Simulation summary

Sb₂GaP₂As (#156); PET-MAD-S 1.6 (machine-learned potential) (remark: doubtful: it relaxed to a cell whose proportions differ from the given one's by over 8%); mean atomic volume 29.9 Å3/atom
δ-Ni₅Ga₃, uniaxial strain ∥ [100]: +3%; PBE; mean atomic volume 12.1 Å3/atom; vs experiment: unstrained Ni5Ga3 (Cmmm): volume = 11.92 Å³/atom (diffraction)
Al6N5P (Cm), -2% biaxial strain in the (001) plane; PBE; energy relative to the unstrained structure 9.513 meV per atom; mean in-plane stress (negative in compression) -6.402 GPa
GeSi3O8 (P3); PBE0@PBE; calculated energy band gap 7.41 eV
Mo₂SSe₃ (#156); GFN1-xTB (tight binding) (remark: doubtful: it relaxed to a cell whose proportions differ from the given one's by over 8%); calculated E_g^dir 0.921 eV
Nb₂CuAl (#47), (001) biaxial strain, ε = +0.5%; BLYP; calculated energy band gap 0.00 eV
SnSi₆Ge₇ (#5), (100) biaxial strain, ε = +0.5%; HSE06@PBE; calculated energy band gap 0.97 eV
simple cubic Ge (#221); PBE (remark: doubtful); D(E) averaged from about 0.2 eV below to about 0.2 eV above E_F 0.492 states/eV per atom; mean Fermi velocity ⟨v_F⟩ 13.88 10⁵ m/s
MoWS₄, atomically thin sheet, +3% in-plane biaxial strain; Stillinger-Weber (force field) (remark: without LO-TO splitting); highest phonon wavenumber at q = 0 (without LO–TO splitting) 497 cm^-1
Bi₂S₂Te (#109); MACE-MPA-0+D3(BJ) (machine-learned potential); minimum optical phonon frequency ω_min at the Γ point (imaginary modes negative) -36.83 cm^-1
K₄ZnP₂ (#166); PBEsol (remark: without LO-TO splitting); highest phonon wavenumber at q = 0 (without LO–TO splitting) 414 cm^-1; vs experiment: highest zone-centre phonon = 415 cm⁻¹ (powder, far-infrared absorption)
MnFePd₆ (#123); PBE; mean atomic volume 14.9 Å3/atom
TiO₂ (#180); r2SCAN; minimum optical phonon frequency ω_min at the Γ point (imaginary modes negative) -33.00 cm^-1; mean electronic dielectric constant ε_∞ 3.391; orientationally averaged refractive index in the long-wavelength limit 1.841; extraordinary minus ordinary refractive index 0.032; vs experiment: TiO2 (phase not stated): refractive index = 2.72 (powder, at 589 nm, pigment); TiO2 (rutile, P42/mnm): electronic permittivity = 7 (single crystal, direction not clearly stated), size of the birefringence = 0.287 (at 589 nm)
LaYSc2In2N6 (C2), at 2 GPa; PBE; lattice parameter along the a axis 5.885 Å; b-axis lattice constant 10.07 Å; unit-cell edge length c 5.871 Å; ρ_calc 6.404 g/cm3; average nearest-neighbor distance ⟨d_NN⟩ 2.283 Å; mean La-site bond distance (CN = 4) 2.479 Å
BaC₂ (#139), at the lattice parameters of CaC₂; LDA; mean Fermi velocity ⟨v_F⟩ 3.590 10⁵ m/s
SnSiO4 (Cmmm), -0.5% uniaxial strain along [100]; PBE; longest Si bond length in the first coordination shell 1.884 Å; average strain perpendicular to the loading direction 0.107 %
Al₄HfZrC₅ (#160), uniaxial strain ∥ [112̄0]: +0.75%; MACE-MPA-0 (machine-learned potential); energy relative to the unstrained structure 0.609 meV per atom; uniaxial stress (+ tensile, − compressive) 2.131 GPa
spinel Co₂AlO₄; MACE-MPA-0 (machine-learned potential); mean atomic volume 10.1 Å3/atom
Co₃Pt₂Ni₃ (#6); PBEsol; ΔH_f 0.04 eV/atom
Fe₂GeSi (#187); PBE (remark: doubtful: it includes the strain energy of another functional's geometry); ΔH_f -0.23 eV/atom
Cd₂InGa₃O₈ (#166), (0001) biaxial strain, ε = +1.2%; MACE-MPA-0 (machine-learned potential); mean atomic volume 12.7 Å3/atom
CoFe2Pt4Ni5 (Pmm2); MACE-MPA-0 (machine-learned potential); ΔH_f -0.14 eV/atom
BaPbSn₂O₆ (#123); r2SCAN; effective mass of electrons 0.25 m0
GaAl₃PSb₂As (#6); LDA; calculated E_g^dir 0.728 eV